Within DFT-PBEsol, Ni2Pt5Co2Pd in P2/m (ε_[100] = -2%, uniaxial) is found to have an atomic volume of 13.2 A^3/atom.
CoHf6Se2 in P-62m was studied in rVV10, where its atomic volume equals 19.2 A^3/atom.
Within PET-OMat-S (machine-learned potential), Ni5Ba6O15 in R32 (ε_biax = +2% in the (10-10) plane) is found to have an atomic volume of 14.7 A^3/atom.
Within DFT-PBEsol, CdMnSe2 in Cm is found to have an atomic volume of 25.7 A^3/atom.
Within SevenNet-0 (machine-learned potential), MgScAlTe4 in I-4 (-0.5% uniaxial strain along [110]) is found to have an atomic volume of 34.9 A^3/atom.
ordered Na0.5Li0.5VSe1.5S0.5 in C2/m (ε_biax = +3% in the (001) plane) was studied in DFT-PBEsol, where its atomic volume equals 17.6 A^3/atom.
A15 Nb3Al in Pm-3n (at 3 GPa) was studied in DFT-r2SCAN, where its atomic volume equals 17.1 A^3/atom.
bilayer nickelate La-326 (ε_biax = -2.4% in the (001) plane) was studied in SevenNet-0 (machine-learned potential), where its atomic volume equals 13.7 A^3/atom. Experiment gives unstrained La3Ni2O6 (I4/mmm) a volume of 13.83 Å³/atom (298 K, diffraction).
C3H5N3O8 in Cmc21 (ε_biax = -1.5% in the (001) plane) was studied in rVV10, where its atomic volume equals 9.9 A^3/atom. When unstrained C3H5N3O8 (Cmc21) is measured, the volume is 10.48 Å³/atom (293 K, diffraction).
Within DFT-PBEsol, CoAlPb in Pnma is found to have an atomic volume of 17.3 A^3/atom.
Ga7N5P2 in I-4m2 was studied in DFT-r2SCAN, where its atomic volume equals 13.6 A^3/atom.
Al4NiPtRu2 in P4mm was studied in DFT-HSE06, where its atomic volume equals 13.1 A^3/atom.
InCr2NbB4 in Pmmm was studied in DFT-r2SCAN, where its atomic volume equals 10.2 A^3/atom.
Within HSE06+D3, gamma-gallium(II) selenide (ε_[11-20] = +1%, uniaxial) is found to have an atomic volume of 25.1 A^3/atom. When unstrained GaSe (P63/mmc) is measured, the volume is 24.13 Å³/atom (diffraction).
Within DFT-r2SCAN, Cu2ZnZrSe4 in I-42m is found to have an atomic volume of 23.1 A^3/atom.
Al4Pt3CoNb4 in Pm (ε_[010] = -1.6%, uniaxial) was studied in DFT-r2SCAN, where its atomic volume equals 15.4 A^3/atom.